PBE0 predicts that MnPF6 (space group R-3) has a band gap by PBE0 of 2.93 eV.
r²SCAN gives La9Hg3N4 (space group #123) (spin polarization neglected) a density of 7.88 g/cm³, a cohesive energy of 4.41 eV/atom and a states at Fermi level of 0.70 per eV per atom.
When CuSbS2 (Pnma) is measured, the formation enthalpy is -127 kJ/mol (at 298 K, by electromotive force measurements). HSE06+D3 predicts that CuSbS2 (space group Pnma) has a formation energy of -0.33 eV/atom.
GGA-PBE gives PdTiF6 (space group #148) a net magnetic moment of 0.00 μB/atom.
r²SCAN gives LiMnN (space group P21/c) a formation energy of -0.59 eV/atom.
r2SCAN+rVV10 predicts that Pt2GeSiTe2 (space group #2) has a density of 9.88 g/cm³, an energy above competing phases of 18 meV/atom, a cohesive energy of 4.88 eV/atom and a states at Fermi level of 0.024 per eV per atom.
r2SCAN+U gives Mn3CrO8 (space group #1) a largest atomic moment of 2.68 μB, a magnetisation of 0.00 T and a lead of parallel spins over the best other order of -14 meV per magnetic atom.
Experimentally, MgZnO2 (alloy, P63mc) has a band gap of 4.5 eV (film). HSE gives MgZnO2 (space group #141) a computed band gap of 3.77 eV.
r2SCAN+U gives Ba2MnIrO6 (space group #225) a bulk modulus of 132 GPa.
r²SCAN predicts that Sr2InTcO6 (space group #83) has a formation energy of -2.35 eV/atom.
r2SCAN+U gives Na2MnTcO4 (space group #10) a density of 4.82 g/cm³ and an energy above competing phases of 9 meV/atom.
r²SCAN gives Rb4Fe10O17 (space group #1) a largest atomic moment of 3.83 μB, a magnetisation of 0.27 T and a lead of parallel spins over the best other order of -396 meV per magnetic atom.